formula & space group & system & functional & remark & volume [Å³/atom] & measured \\
\hline
cubic Au$_{4}$Si & #229 & - & HISS & - & 19 & - \\
tetragonal Pd$_{4}$AgGaP & #123 & - & PET-OMat-S (machine-learned potential) & - & 16 & - \\
cubic Ca$_{6}$HfO$_{8}$ & #225 & - & LDA & - & 14 & - \\
orthorhombic TiMoSi$_{2}$ & #31 & - & GGA-PBEsol & - & 14 & - \\
orthorhombic tridymite (silicon dioxide) & #20 & -1% biaxial strain in the (100) plane & rigid-ion Morse (force field) & - & 15 & unstrained SiO2 (C2221): volume = 15.08 Å³/atom (diffraction) \\
tetragonal FePb$_{2}$ & #140 & - & HISS & doubtful & 24 & - \\
rhombohedral Zn$_{5}$SSe$_{4}$ & #160 & -1.2% biaxial strain in the (11-20) plane & MACE-MPA-0+D3(BJ) (machine-learned potential) & - & 22 & - \\
tetragonal Na$_{2}$GeN$_{2}$ & #139 & +1.5% biaxial strain in the (100) plane & r²SCAN & - & 17 & - \\
Ta2AlC & R-3m & - & HSE & - & 15 & - \\
MgGaP & P4/nmm & - & LDA & - & 19 & - \\
β-gallium(II) selenide & - & +1.5% uniaxial strain along [1-100] & rVV10 & - & 26 & unstrained GaSe (P63/mmc): volume = 24.24 Å³/atom (diffraction) \\
cubic V$_{2}$WMo & #225 & at 3 GPa & LDA & - & 14 & - \\
monoclinic SbTe$_{5}$ & #10 & +3% biaxial strain in the (001) plane & r²SCAN & - & 34 & - \\
hexagonal LuAuSi & #186 & - & OFR2 & - & 19 & LuAuSi (P-6m2): volume = 18.79 Å³/atom (diffraction) \\
tetragonal BaSrW$_{2}$O$_{8}$ & #82 & - & GGA-PBEsol & - & 15 & - \\
monoclinic K$_{3}$BAs$_{2}$ & #15 & - & WC & - & 30 & - \\
wolframite-type zinc tungstate & - & - & r2SCAN+SOC & - & 11 & volume = 11.07 Å³/atom (293 K, diffraction) \\
orthorhombic CaRuZn & #74 & - & r²SCAN & - & 18 & - \\
cubic SrCaSc$_{4}$O$_{8}$ & #216 & +1.5% biaxial strain in the (110) plane & PET-OMat-S (machine-learned potential) & - & 14 & - \\
Ti3Mo2 & R-3m & -1% biaxial strain in the (0001) plane & r2SCAN-L & - & 16 & - \\
orthorhombic In$_{2}$PSb & #31 & - & PET-OMAD-S (machine-learned potential) & - & 30 & - \\
CaMgZnAl & F-43m & at 4.5 GPa & PET-MAD-S 1.6 (machine-learned potential) & - & 19 & - \\
orthorhombic In$_{5}$N$_{2}$PSb$_{2}$ & #44 & - & r²SCAN & - & 24 & - \\
monoclinic Y$_{4}$PSbBi$_{2}$ & #10 & - & PET-MAD-S 1.6 (machine-learned potential) & - & 29 & - \\
tetragonal CsLiPdH$_{2}$ & #107 & - & r²SCAN & - & 20 & - \\
Ge2Sn & P4/nmm & - & GGA-PBEsol & - & 22 & - \\
trigonal Sc$_{2}$In$_{3}$Ga$_{3}$N$_{8}$ & #156 & - & GGA-PBEsol & - & 14 & - \\
orthorhombic silicon carbide & #44 & - & HSE & - & 12 & SiC (R3m): volume = 10.33 Å³/atom (diffraction) \\
orthorhombic Cr$_{2}$Mn & #63 & -1.6% biaxial strain in the (010) plane & GGA-PBEsol & - & 11 & - \\
hexagonal Lu$_{2}$TeSeH$_{2}$ & #187 & 1 + 1 superlattice & r²SCAN & - & 17 & - \\
ZrO2 & P42/nmc & +1% uniaxial strain along [100] & GGA-PBEsol & - & 11 & unstrained ZrO2 (P42/nmc): volume = 11.16 Å³/atom (diffraction) \\
orthorhombic WTa$_{2}$Ru$_{5}$ & #42 & - & HSE & - & 15 & - \\